First-principles data

PET-OMAD-S (machine-learned potential) run on Al₂O₃ (R3m, no. 160), -3% biaxial strain parallel to (0001) (remark: without LO-TO splitting) finished: highest phonon wavenumber at q = 0 (without LO–TO splitting) = 989 cm⁻¹; vs measured: unstrained Al2O3 (corundum, R-3c): highest zone-centre phonon = 751 cm⁻¹ (ceramic, Raman backscattering)
r²SCAN run on Zn2STe (R3m), +1.5% uniaxial strain along [0001] (remark: without LO-TO splitting) finished: highest phonon wavenumber at q = 0 (without LO–TO splitting) = 290 cm⁻¹
PBE+D3(BJ) run on 1T-HfS2 (P-3m1), -0.5% biaxial strain in the (0001) plane (remark: without LO-TO splitting) finished: highest phonon wavenumber at q = 0 (without LO–TO splitting) = 336 cm⁻¹; vs measured: unstrained HfS2 (P-3m1): highest zone-centre phonon = 338 cm⁻¹ (Raman at room temperature)
MACE-MPA-0 (machine-learned potential) run on Ga₂NP (P3m1, no. 156) (remark: without LO-TO splitting) finished: highest phonon wavenumber at q = 0 (without LO–TO splitting) = 383 cm⁻¹
GFN1-xTB (tight binding) run on CdPb₃SeTe₃ (Pmmm, no. 47), under uniaxial strain of -2.4% in the [010] direction (remark: without LO-TO splitting) finished: highest phonon wavenumber at q = 0 (without LO–TO splitting) = 163 cm⁻¹
PET-OMAD-S (machine-learned potential) run on rock-salt MgS (Fm3̄m, no. 225), at 10 GPa (remark: without LO-TO splitting) finished: highest phonon wavenumber at q = 0 (without LO–TO splitting) = 329 cm⁻¹; vs measured: MgS (Fm-3m) at ambient pressure: highest zone-centre phonon = 240 cm⁻¹ (infrared spectroscopy)
SevenNet-l3i5 (machine-learned potential) run on AsCuO₆V (Cc, no. 9) (remark: without LO-TO splitting) finished: highest phonon wavenumber at q = 0 (without LO–TO splitting) = 892 cm⁻¹
GGA-PBEsol run on TlBPAs (R3m) (remark: without LO-TO splitting) finished: highest phonon wavenumber at q = 0 (without LO–TO splitting) = 706 cm⁻¹
rev-vdW-DF2 run on B3P2As (Imm2) (remark: without LO-TO splitting) finished: highest phonon wavenumber at q = 0 (without LO–TO splitting) = 791 cm⁻¹
MACE-MPA-0 (machine-learned potential) run on AlAsPSb (P3m1, no. 156) (remark: without LO-TO splitting) finished: highest phonon wavenumber at q = 0 (without LO–TO splitting) = 454 cm⁻¹
CHGNet 0.3.0 (machine-learned potential) run on CdNiO₂ (R3̄m, no. 166) (remark: without LO-TO splitting) finished: highest phonon wavenumber at q = 0 (without LO–TO splitting) = 398 cm⁻¹
GGA-PBE run on AlB₄V (Pmmm, no. 47), using the TaAlB₄ cell parameters (remark: without LO-TO splitting) finished: highest phonon wavenumber at q = 0 (without LO–TO splitting) = 888 cm⁻¹
MACE-MPA-0 (machine-learned potential) run on LuO₈ScTa₂ (P2, no. 3) (remark: without LO-TO splitting) finished: highest phonon wavenumber at q = 0 (without LO–TO splitting) = 796 cm⁻¹
GGA-PBEsol run on ordered Ba₀.₇₅Sr₀.₂₅Te (Pm3̄m, no. 221), uniaxial strain ∥ [110]: +2%, transverse dimensions constant (remark: without LO-TO splitting) finished: highest phonon wavenumber at q = 0 (without LO–TO splitting) = 111 cm⁻¹
GFN1-xTB (tight binding) run on Mo₂NbS₈W (P3m1, no. 156) (remark: without LO-TO splitting) finished: highest phonon wavenumber at q = 0 (without LO–TO splitting) = 441 cm⁻¹
LDA run on F₂V (P4₂/mnm, no. 136), +1% biaxial strain parallel to (001) (remark: doubtful; without LO-TO splitting) finished: highest phonon wavenumber at q = 0 (without LO–TO splitting) = 477 cm⁻¹